Simulation summary

Within PET-OMat-S (machine-learned potential), C2 Cr2 N1 Nb1 [Amm2, no. 38] (using the NbW2C2N cell parameters) is found to have a lowest zone-center optical phonon frequency (negative if imaginary) of 158.0 cm⁻¹.
Within DFT (r2SCAN), Hf1 Ti2 [P6/mmm, no. 191] is found to have a density of 8.039 g/cm3, an average nearest-neighbor distance of 2.796 angstrom, a unit-cell edge length a of 4.691 angstrom, a c-axis lattice parameter of 2.972 angstrom and a mean Ti-site bond distance (CN = 11) of 2.964 angstrom.
Within PET-OMAD-S (machine-learned potential), Al1 Mg2 Zn3 [R-3m, no. 166] is found to have a lowest zone-center optical phonon frequency (negative if imaginary) of 59.08 cm⁻¹.
Within DFT (LDA), Ag3 Sn1 [Pm-3m, no. 221] is found to have a volume of 17.4 Å³/atom. In experiments on Ag3 Sn1 (Pmmn), the volume is 18.49 Å³/atom (diffraction).
Within DFT (PBEsol), Al5PSb4 [I-4] (remark: without LO-TO splitting) is found to have a top zone-centre optical mode of 391 cm⁻¹.
Al1 B1 Cu2 S4 [I-4, no. 82] (under biaxial strain of +1.6% in the (001) plane) was studied in SevenNet-0 (machine-learned potential) (remark: without LO-TO splitting), where its top zone-centre optical mode equals 548 cm⁻¹.
Within hybrid DFT (HSE06), Au1 Mo1 Zr2 [Fm-3m, no. 225] (under biaxial strain of +3% in the (001) plane) is found to have a D(E) averaged from about 0.2 eV below to about 0.2 eV above EF of 0.742 states/eV per atom, a mean Fermi speed of 4.118 10⁵ m/s, an E_strain of 21.58 meV atom⁻¹ and a mean in-plane stress σ∥ (positive = tensile) of 6.289 GPa.
Cd3 Pt2 Sr1 [P6/mmm, no. 191] was studied in SevenNet-l3i5 (machine-learned potential), where its incompressibility equals 81 GPa.
Mg2 S5 Zn3 [R3m, no. 160] was studied in PBEsol+D3, where its volume equals 20.4 Å³/atom.
Mn1 Ni10 Sn1 [C2/m, no. 12] was studied in r²SCAN+rVV10, where its D(E) averaged from about 0.4 eV below to about 0.4 eV above EF equals 0.850 states/eV per atom, its spin polarization P close to the Fermi level equals -52.07 % and its maximum spin magnetic moment on a single atom equals 3.695 Bohr magnetons.
Al1 Co4 Ga5 Ir2 [I4/mmm, no. 139] was studied in HSE03, where its calculated band gap Eg equals 0.00 eV.
As1 Ru1 Ti1 [P-62m, no. 189] was studied in DFT (PBEsol), where its c33 equals 306.5 GPa, its c44 equals 83.83 GPa, its isotropic Poisson ratio (VRH) equals 0.315, its speed of sound (longitudinal, polycrystalline) equals 6.266 km s⁻¹, its speed of sound (shear waves, polycrystal) equals 3.256 km s⁻¹ and its θD from elastic constants equals 443.4 K.
Ag1 Mo1 [Amm2, no. 38] was studied in DFT (PBEsol), where its lowest zone-center optical phonon frequency (negative if imaginary) equals 82.56 cm⁻¹, its electron-phonon coupling strength λ equals 0.483 and its electron mean free path λ (300 K) equals 3.224 nm.
Within r²SCAN0, Ga2 Mg1 N4 Si1 [I-42m, no. 121] (under biaxial strain of +1.5% in the (001) plane) is found to have a calculated band gap Eg of 5.08 eV.
Within MACE-MPA-0 (machine-learned potential), Pd2 Ta1 [Cmcm, no. 63] (under biaxial strain of -0.8% in the (001) plane) (remark: doubtful) is found to have an E_strain of 3.045 meV atom⁻¹ and a mean in-plane stress σ∥ (positive = tensile) of -3.839 GPa.
Within DFT (r2SCAN), C2 Si1 V1 [Pmn21, no. 31] is found to have a volume of 10.9 Å³/atom.
Within mTASK, magnesium bromide [P63mc, no. 186] (using the MgCl2 cell parameters) is found to have a calculated band gap Eg of 7.94 eV. When unstrained MgBr2 (P-3m1) is measured, the band gap is 8.2 eV.
Within DFT (r2SCAN), Ni3In2Se2 shandite (pressurized to 4 GPa) is found to have a unit-cell edge length a of 5.335 angstrom, a c-axis lattice parameter of 13.97 angstrom, a density of 8.151 g/cm3, an average nearest-neighbor distance of 2.393 angstrom, a min. Se–1NN distance of 2.258 angstrom and a maximum first-shell Se–neighbour separation r_max of 2.258 angstrom. Experimentally, Ni3In2Se2 (R-3m) at ambient pressure has a = 5.43, c = 14.24 Å (295 K, powder XRD).
WPtCu [P4/nmm] was studied in WC, where its volume equals 14.1 Å³/atom.
barium metasilicate [R-3m, no. 166] (under biaxial strain of -1.2% in the (11-20) plane) was studied in DFT (PBEsol), where its volume equals 11.5 Å³/atom.
S1 Se3 Zn4 [P-43m, no. 215] (pressurized to 6 GPa) was studied in DD-r²SCANH, where its calculated Eg^dir equals 3.229 eV.
Within PET-OMat-S (machine-learned potential), tetragonal silicon disulfide (uniaxial [100] strain of -0.5%) is found to have an E_strain of 0.056 meV atom⁻¹ and an axial stress under uniaxial loading (tensile positive) of -0.154 GPa.
Within PET-OMat-S (machine-learned potential), C1 Hf1 Si1 Sn1 [R3m, no. 160] is found to have a formation energy of 0.48 eV per atom.
Co1 Ir3 Sb4 Te4 [R3, no. 146] (under biaxial strain of -2.4% in the (0001) plane) was studied in PET-OMat-S (machine-learned potential), where its lowest zone-center optical phonon frequency (negative if imaginary) equals 81.37 cm⁻¹.